Formula	Space group	System	Method	Remark	Result	measured
Au-Ag compound AuAg6	R-3m, no. 166	at 7.5 GPa	r²SCAN	-	a-axis length 4.535 Å; cell length c 19.41 Å; density 12.16 g/cm^3; nearest-neighbor distance averaged over all atoms 2.765 Å; shortest center-to-vertex distance in the Ag coordination polyhedron 2.764 Å; maximum distance from Ag to its first-shell neighbors 2.788 Å	-
ZrSnPt2Se8	P1	+2% biaxial strain in the (001) plane	r2SCAN+rVV10	-	a-axis length 7.250 Å; lattice parameter b 7.258 Å; cell length c 13.14 Å; density 6.892 g/cm^3; nearest-neighbor distance averaged over all atoms 2.559 Å; shortest center-to-vertex distance in the Zr coordination polyhedron 2.601 Å	-
CrSb2 (chromium antimonide)	Pnn2, no. 34	-	GGA-PBEsol	-	a-axis length 5.947 Å; lattice parameter b 6.802 Å; cell length c 3.252 Å; density 7.461 g/cm^3; nearest-neighbor distance averaged over all atoms 2.652 Å	CrSb2 (loellingite, Pnnm): density = 7.24 g/cm³
C8H5ClN4	P-1, no. 2	-	r2SCAN+D3(BJ)	doubtful: two programs disagree under rVV10	a-axis length 3.690 Å	a = 3.755, b = 10.098, c = 11.314 Å (187 K, X-ray diffraction, on the paper's own axes)
Ti-Mo-Pd compound Ti3MoPd2	P-3m1, no. 164	at 4 GPa	r²SCAN	-	a-axis length 4.423 Å; cell length c 10.77 Å; density 8.233 g/cm^3; nearest-neighbor distance averaged over all atoms 2.651 Å; shortest center-to-vertex distance in the Pd coordination polyhedron 2.647 Å; maximum distance from Pd to its first-shell neighbors 2.738 Å	-
Nd2FeCoO6	P4/mmm	-	GGA-PBEsol	-	a-axis length 3.767 Å; cell length c 7.444 Å; density 7.850 g/cm^3; nearest-neighbor distance averaged over all atoms 2.017 Å	-
CuInF4 (copper indium fluoride)	P-43m, no. 215	at 4 GPa	r²SCAN	-	a-axis length 4.552 Å; density 4.478 g/cm^3; nearest-neighbor distance averaged over all atoms 1.953 Å; average distance from the In site to its 4 nearest neighbors 1.999 Å	-
ordered ScTa0.5Nb0.5O4	Pnc2, no. 30	(001) in-plane biaxial strain of +1.2%	r²SCAN	-	a-axis length 5.088 Å; lattice parameter b 4.589 Å; cell length c 12.07 Å; density 5.793 g/cm^3; nearest-neighbor distance averaged over all atoms 1.975 Å; shortest center-to-vertex distance in the Nb coordination polyhedron 1.892 Å	-